Simulation summary

DFT (PBEsol) gives MnCo in P6̄m2 (uniaxial strain ∥ [0001]: +3%, transverse dimensions constant) a calculated band gap of 0.0 eV. r2SCAN meta-GGA gives CdZnSn₂O₆ in R3 a cell volume per atom of 12 Å3/atom. DFT (PBE) gives Sc₂AlN₃ in C2/m (remark: doubtful) an electron effective mass of 0.32 m₀. PET-OMAD-S (machine-learned potential) predicts that cubic Na₃PSe₄ has a longitudinal acoustic velocity (polycrystalline average) of 3.027 km/s, an aggregate shear-wave velocity V_S of 1.437 km/s and a θ_D from elastic constants of 167.8 K. DFT (PBE) gives Ba₂ZrTiO₆ in Amm2 (-1% [100] uniaxial strain) a longest Ti–neighbour distance in the first coordination sphere of 1.958 Å and a mean transverse strain ε_trans of 0.339 %. MACE-MPA-0 (machine-learned potential) gives HfTiO₄ in I4̄m2 (under biaxial strain of -2.4% in the (001) plane) a cell volume per atom of 13 Å3/atom. SevenNet-0 (machine-learned potential) gives CaPt5 in P6/mmm a formation energy from the elements of -0.5 eV per atom. SevenNet-0 (machine-learned potential) gives Ca₂HfRuO₆ in P4/mmm a softest optical mode frequency at q = 0 (negative if unstable) of -135.4 cm⁻¹. PW91 gives TaNbV₂N₄ in Pmm2 (under biaxial strain of +2% in the (001) plane) a density of states within about 0.2 eV of the Fermi energy of 0.106 states/eV per atom. DFT (PBE) predicts that Ni₃Pd in Fm3̄m (pressure: 8 GPa) has a net spin moment of 0.5 μB per atom. When Ni0.75Pd0.25 (alloy, Fm-3m) at ambient pressure is measured, the saturation moment per atom is 0.59 μB. DFT (PBEsol) gives Fe2CoNiB4 in Pm a cell length a of 3.940 Å, a b of 2.986 Å, a c-axis lattice parameter of 5.207 Å, a volumetric mass density of 7.389 g/cm³, a mean nearest-neighbor separation of 1.950 Å and a β (conventional cell) of 90.85 degrees. DFT (PBEsol) predicts that Ge₂S₃Te in R3̄m has a cell volume per atom of 21 Å3/atom. Stillinger-Weber (force field) predicts that Cd4ZnSe4Te in R3m has a cell volume per atom of 28 Å3/atom. BLYP gives Cd₄ZnSeS₄ in Cm (uniaxial strain ∥ [010]: +2.4%, transverse dimensions constant) an E(ε) − E(0) of 3.708 meV atom⁻¹ and a longitudinal stress in uniaxial tension (+) or compression (−) of 1.837 GPa. DFT (PBE) predicts that GaAlN₂ in P3m1 (under biaxial strain of +1.5% in the (0001) plane) has a harmonic average of the effective mass of holes over crystal directions of 0.593 m₀. PET-OMat-S (machine-learned potential) gives PbTiN2 in R-3m a C44 of 58.26 GPa, a Poisson's ratio from the Hill-averaged bulk and shear moduli of 0.269, a longitudinal acoustic velocity (polycrystalline average) of 5.373 km/s, an aggregate shear-wave velocity V_S of 3.019 km/s and a θ_D from elastic constants of 422.3 K. DFT (PBEsol) gives SnGe₃Te₄ in Cm (under biaxial strain of +1.2% in the (001) plane) a cell volume per atom of 28 Å3/atom. rev-vdW-DF2 predicts that PbMoCSn in P3m1 has a formation energy from the elements of 0.8 eV per atom. DFT (PBEsol) gives Mg₄SnSiO₈ in F4̄3m (-2.4% equibiaxial strain in (001), other strain components zero) a mean nearest-neighbor separation of 1.850 Å, a min. Si–1NN distance of 1.683 Å and a longest Si–neighbour distance in the first coordination sphere of 1.683 Å. DFT (PBEsol) gives YGaN₂ in P4̄m2 a cell volume per atom of 14 Å3/atom. r2SCAN meta-GGA gives Li₄V₃Zn₃O₁₂ in F222 a highest spin moment of any atom of 0.860 μB. DFT (PBEsol) gives Al₄As₃P in P4̄3m (remark: doubtful) a static dielectric constant ε_0 of 11. DFT (PBE) predicts that Ca₂AuAs in Fm3̄m has a cell volume per atom of 24 Å3/atom. r2SCAN meta-GGA gives CdZnSe₂ in P3m1 (remark: doubtful: it includes the strain energy of another functional's geometry) a formation energy from the elements of -0.8 eV per atom. GW (G0W0@PBE) gives InAlPAs in Pmm2 (+1.5% biaxial strain in the (001) plane, other dimensions held) a calculated band gap of 1.6 eV. PET-MAD-S 1.6 (machine-learned potential) predicts that SrZnSi3 in I4mm has a cell volume per atom of 19 Å3/atom. DFT-LDA predicts that ZrAl₅C₆ in C2/m has a density of states within about 0.4 eV of the Fermi energy of 0.523 states/eV per atom. MACE-MPA-0 (machine-learned potential) gives hcp Sc in P63/mmc a softest optical mode frequency at q = 0 (negative if unstable) of 135.7 cm⁻¹. r2SCAN+rVV10 predicts that NbPI in P6̄m2 has a density of states within about 0.2 eV of the Fermi energy of 0.487 states/eV per atom. vdW-DF predicts that HfZr3S8 in P-4m2 has a softest optical mode frequency at q = 0 (negative if unstable) of -79.77 cm⁻¹. DFT (PBEsol) gives wurtzite InN (under biaxial strain of -0.75% in the (112̄0) plane) an E(ε) − E(0) of 1.254 meV atom⁻¹ and a mean in-plane stress σ_∥ (positive = tensile) of -1.601 GPa. revTPSS predicts that Sn4Ge3C3 in Imm2 has a density of states within about 0.2 eV of the Fermi energy of 0.242 states/eV per atom.